- Bi$_{2}$Te$_{3}$ (space group R$\bar{3}$m): PET-OMat-S+D3(BJ) (machine-learned potential) V/N 34 Å^3/atom; vs lab value: volume = 33.95 Å³/atom (diffraction)